Q: What does RPBE give for an atomically thin sheet of Sb2Se2SnTe2 (uniaxial strain of +1.6% parallel to the shortest primitive vector) (remark: doubtful)?
A: The EA is 4.35 eV.

Experimentally, unstrained OsSi (P213) has a volume of 13.22 Å³/atom (diffraction).
Task: estimate the MACE-MPA-0 (machine-learned potential) result for FeSi-type OsSi ((111) in-plane biaxial strain of -1%).
Answer: volume per atom 13.2 Å^3/atom